Task: estimate the r²SCAN result for ScAl3O6 (P2, no. 3).
Answer: volume 9.3 Å³/atom

Task: estimate the r²SCAN result for Nb2VAl (P42/mmc, no. 131).
Answer: volume 16.6 Å³/atom

Task: estimate the r²SCAN result for Na2HgPb (P63/mmc).
Answer: volume 28.7 Å³/atom

Task: estimate the r²SCAN result for Sr2AlSbO6 (Cmcm, no. 63).
Answer: volume 11.8 Å³/atom

Task: estimate the r²SCAN result for LaCeIr4 (F-43m, no. 216).
Answer: volume 18.7 Å³/atom

Task: estimate the GGA-PBE result for BaB5C (P4mm).
Answer: volume 10.4 Å³/atom

Q: What does r²SCAN give for Sr2Ca2Ni3C5 (C2/m, no. 12)?
A: The volume is 16.7 Å³/atom.

Task: estimate the r²SCAN result for WOs2Be (Fm-3m, no. 225).
Answer: volume 13.5 Å³/atom

Task: estimate the r²SCAN+rVV10 result for TiMnSnSb (P3m1, no. 156).
Answer: volume 21.3 Å³/atom

Q: What does GGA-PBE give for Lu7Ru2Te2 (Imm2)?
A: The volume is 25.1 Å³/atom.

Q: What does r²SCAN give for Zn2Mn7S9 (P3m1, no. 156)?
A: The volume is 20.9 Å³/atom.

Q: What does GGA-PBE give for cubic GaV4Se8?
A: The volume is 20.6 Å³/atom.
Experiment gives it a volume of 20.02 Å³/atom (diffraction).

Q: What does GGA-PBE give for Er3Nb2B10 (P6/mmm, no. 191)?
A: The volume is 10.5 Å³/atom.

Q: What does r²SCAN+rVV10 give for lithium thiogallate (P3121, no. 152)?
A: The volume is 19.3 Å³/atom.
In the lab, LiGaS2 (Pna21) shows a volume of 20.01 Å³/atom (diffraction).

Task: estimate the r²SCAN+rVV10 result for AgBiP2Se6 (R3).
Answer: volume 25.7 Å³/atom
When AgBiP2Se6 (R-3) is measured, the volume is 25.30 Å³/atom (293 K, diffraction).

Q: What does vdW-DF-cx give for rocksalt tin selenide (Fm-3m, no. 225)?
A: The volume is 26.7 Å³/atom.
Experiment gives SnSe (Fm-3m) a volume of 27.27 Å³/atom (diffraction).

Q: What does r²SCAN give for VBO4 (R-3)?
A: The volume is 19.7 Å³/atom.

Task: estimate the r²SCAN result for ReGa4 (Im-3m, no. 229).
Answer: volume 19.0 Å³/atom

Q: What does r²SCAN give for LiPd2F6 (P42nm, no. 102)?
A: The volume is 12.6 Å³/atom.

Q: What does r²SCAN give for YCo3H2 (R-3m, no. 166)?
A: The volume is 10.8 Å³/atom.

Q: What does GGA-PBE give for Cs2SiTe3 (C2/m, no. 12)?
A: The volume is 49.8 Å³/atom.

Task: estimate the r²SCAN+rVV10 result for NbICl (P-1, no. 2).
Answer: volume 29.5 Å³/atom

Q: What does r²SCAN+rVV10 give for Au2SnF8 (P-1, no. 2)?
A: The volume is 14.2 Å³/atom.

Q: What does r²SCAN give for Na2Pt2SnSi (P21)?
A: The volume is 22.8 Å³/atom.